DFT-PBEsol predicts that rocksalt tantalum carbide in Fm-3m has a V/N of 11 Å³/atom. Measurements on TaC (Fm-3m) find a volume of 11.04 Å³/atom (diffraction).

vdW-DF-C09 predicts that Co1 F4 Fe1 in Cmmm (-2.4% uniaxial strain parallel to [010]) has a V/N of 12 Å³/atom.

DFT-PBEsol gives Cd1 Mn1 S1 Se1 in Cm a V/N of 25 Å³/atom.

MACE-MPA-0 (machine-learned potential) predicts that Cu1 Rh4 Ta2 Ti3 in P4mm has a V/N of 15 Å³/atom.

MACE-MPA-0+D3(BJ) (machine-learned potential) gives Ge2 Hf1 O8 Zr1 in I-4 (-3% (001) biaxial strain) a V/N of 10 Å³/atom.

MACE-MPA-0 (machine-learned potential) gives Mo1 N2 Ti1 in P63/mmc (+1% (0001) biaxial strain) a V/N of 10 Å³/atom.

rVV10 predicts that boron nitride in Fmm2 has a V/N of 9 Å³/atom. Experiment gives BN (F-43m) a volume of 5.91 Å³/atom (diffraction).

DFT-PBEsol predicts that Hf2 La1 Na1 O6 in P4/mmm has a V/N of 13 Å³/atom.

DFT (LDA) predicts that aluminum nitride has a V/N of 10 Å³/atom. As measured, it has a volume of 10.43 Å³/atom (diffraction).

DFT-r2SCAN gives Cu4 Mg1 Sn1 in P-6m2 (at 10 GPa) a V/N of 13 Å³/atom.

Stillinger-Weber (force field) gives Cd1 S1 Se1 Zn1 in Pm (+1% uniaxial strain parallel to [010]) a V/N of 24 Å³/atom.

DFT-PBEsol gives Co7 Fe1 in P-6m2 (+0.8% (0001) biaxial strain) a V/N of 11 Å³/atom.

PET-MAD-S 1.6 (machine-learned potential) gives C1 N5 Zr6 in C2/m (+1% (010) biaxial strain) a V/N of 13 Å³/atom.

MACE-MPA-0 (machine-learned potential) gives ordered TiGa0.5Al0.5 in P4/mmm (+3% uniaxial strain parallel to [110]) a V/N of 16 Å³/atom.

DFT-PBE predicts that Co6 Mn3 Sb1 Zn2 in P-3m1 has a V/N of 12 Å³/atom.

DFT-PBEsol predicts that AgSe in Fm-3m has a V/N of 20 Å³/atom.

rev-vdW-DF2 gives B2 N1 P1 in P-6m2 a V/N of 12 Å³/atom.

PET-OMat-S (machine-learned potential) gives Bi1 In1 Li2 in Fm-3m (at 2 GPa) a V/N of 21 Å³/atom.

rigid-ion Morse (force field) predicts that Mg1 Ni1 O6 Ti2 in R3 (at 2.5 GPa) has a V/N of 10 Å³/atom.

DFT-PBEsol predicts that alpha-molybdenum disilicide has a V/N of 13 Å³/atom. Experimentally, it has a volume of 13.42 Å³/atom (diffraction).

SevenNet-0 (machine-learned potential) predicts that Al8 Cu3 Ni1 in C2 has a V/N of 15 Å³/atom.

DFT-PBE gives Nb1 W1 in Pm-3m (at 16 GPa) a V/N of 16 Å³/atom.

DFT-PBEsol predicts that Ge1 Se1 Sn2 Te2 in P3m1 has a V/N of 28 Å³/atom.

DFT-PBEsol predicts that ordered Ga0.5Al0.5As in P1 (P1-type ordering) (remark: doubtful: it relaxed to a cell whose proportions differ from the given one's by over 8%) has a V/N of 23 Å³/atom.